Experiment gives Si (Fd-3m) a smallest direct gap of 3.5 eV (single crystal, approximate). PBE0 predicts that silicon has a computed smallest direct band-gap energy E_g,dir of 3.96 eV.

Experiment gives BaMoO4 (I41/a) a bulk modulus of 56 GPa (scheelite, high-pressure synchrotron powder X-ray diffraction). revPBE+D3, under hydrostatic pressure predicts that tetragonal barium molybdate has a K_0 of 57 GPa.